Calculated properties

Compound	Space group	System	experimental value	Functional	Mean atomic volume [Å³ per atom]
ZrAgZn$_{2}$	F-43m	-	-	HISS	17.0
dizirconium carbide	P-3m1	-	-	r2SCAN-L	17.4
ScInSe$_{2}$	P6$_{3}$/mmc	ε$_{biax}$ = +1% in the (0001) plane	-	PET-OMat-S (machine-learned potential)	26.1
Pd$_{2}$RhAl$_{3}$	P-3m1	-	-	PET-OMAD-S (machine-learned potential)	13.7
Lu$_{2}$AsBi	R-3m	ε$_{biax}$ = -1.2% in the (0001) plane	-	GGA-PBEsol	24.9
SrAl$_{2}$Te$_{4}$	P4/nbm	ε$_{biax}$ = -3% in the (110) plane	-	r²SCAN	32.4
Ge$_{7}$Sn$_{9}$	P3m1	-	-	N12	29.6
ScRu$_{2}$P$_{2}$	I4/mmm	-	-	TM	14.6
L11 PtCu	R-3m	-	-	AM05	13.3
NbNi$_{3}$	Pm-3m	-	NbNi3 (Pmmn): volume 12.32 Å³/atom (diffraction)	HSE	12.1
Hg$_{3}$CdSe$_{2}$Te$_{2}$	Pmm2	-	-	SOGGA	31.2
Ba$_{4}$Ge$_{3}$O$_{10}$	I4/mmm	ε_[110] = +0.75%, uniaxial	-	HSE	13.1
mercuric telluride	P4$_{2}$/mnm	-	HgTe (F-43m): volume 33.85 Å³/atom (diffraction)	HSE	37.5
HfCuGa5	P4/mmm	-	-	GGA-PBEsol	16.4
InAl$_{5}$As$_{6}$	R3	-	-	PET-OMAD-S (machine-learned potential)	23.7
BaPd$_{2}$Si	R-3m	-	-	optB88-vdW	23.2
Pb$_{4}$Mg$_{3}$Se$_{2}$Te$_{5}$	R3m	-	-	HSE	38.3
Cd$_{6}$ZrO$_{8}$	Fm-3m	-	-	vdW-DF2	15.3
CdZnSSe	Cm	-	-	r²SCAN	23.9
BVO4	I-4	-	-	AM05	15.3
Sn2GeSi	R3m	+1.5% biaxial strain in the (0001) plane	-	PET-OMAD-S (machine-learned potential)	28.3
SrZrGe$_{2}$O$_{7}$	C2	-	-	rigid-ion Morse (force field)	14.2
InAl$_{3}$Sb$_{4}$	Pmm2	-	-	PBEsol+D3(BJ)	29.8
Mg$_{4}$OTe$_{3}$	R3m	-	-	GGA-PBEsol	27.5
VFe$_{4}$AlPb$_{2}$	R-3m	-	-	GGA-PBEsol	13.5
ZrSSe	P3m1	-	-	r2SCAN+rVV10	24.3
NiGaO$_{3}$	P6$_{3}$/mmc	ε$_{biax}$ = +1% in the (11-20) plane	-	HSEsol	9.5
InAl$_{3}$As$_{4}$	Pmm2	-	-	GFN1-xTB (tight binding)	22.6
MgHgGe$_{2}$As$_{4}$	I-4	ε_[001] = +1.2%, uniaxial	-	GGA-PBEsol	24.9
Al$_{2}$Si$_{2}$S$_{3}$O$_{3}$	P1	-	-	LAK	14.5
Ti$_{4}$ZnAlN$_{2}$	P-6m2	-	-	HSE	12.9
InGa$_{2}$AlSb$_{4}$	I-4	-	-	PET-MAD-S 1.6 (machine-learned potential)	30.5